| crystal | symmetry | system | theory | result | experiment |
|---|---|---|---|---|---|
| Sb2Se2Te | R-3m | Ru substituting for Sb, 1 in 14 | PBEsol+DMFT | largest paramagnetic-state d-shell local moment at long times 0.220 μ_B; largest equal-time local magnetic moment of any d shell 1.326 μ_B | - |
| L21 ScPd2In | - | (1 1 0)-oriented surface, 9.2 Å thick layer | rVV10 | surface energy 1.31 J/m2 | - |
| Hg1 S6 Zn5 | P3m1 | neutral Hg-on-Zn antisite (site 4 of 5), 48-site supercell, all Δμ = 0 relative to the elemental phases | DFT-PBEsol | defect formation energy 1.38 eV | - |
| Pd1 Tl1 Yb1 | P31m | Zn dopant on a Tl site, substitution level 1/9 | DFT-r2SCAN | a-axis lattice constant 7.692 Å; c-axis length 3.869 Å; average nearest-neighbor distance at the 4-coordinate dopant site 2.694 Å; change in cell volume per atom -1.417 % | - |
| CuSeO4 | C2/c | - | DFT-HSE06 | calculated max. energy gap near EF 3.898 eV; calculated energy gap between occupied and unoccupied states 3.898 eV; maximum atom-resolved spin moment 0.771 μ_B | CuSeO4 (Pnma): ordered moment = 0.9 μB (for Cu, give or take 0.1, at 7.2 K, by neutron diffraction, on a powder) |
| Li4Ge2S3O3 | P1 | - | SG4 | calculated bandgap energy 0.17 eV | - |
| Bi2 Cl1 S4 Sc1 | C2/m | (0 1 0)-oriented surface, 5.9 Å thick layer | DFT-HSE06 | calculated Eg (direct) 1.752 eV | - |
| Cr1 H6 Mg1 Rb2 | P-3m1 | - | DFT-PBEsol | arithmetic mean of the Voigt and Reuss shear moduli 11.64 GPa; E_VRH 29.13 GPa; elastic tensor component C11 32.89 GPa; elastic tensor component C12 11.32 GPa; elastic tensor component C13 -0.22 GPa; elastic tensor component C33 100.8 GPa | - |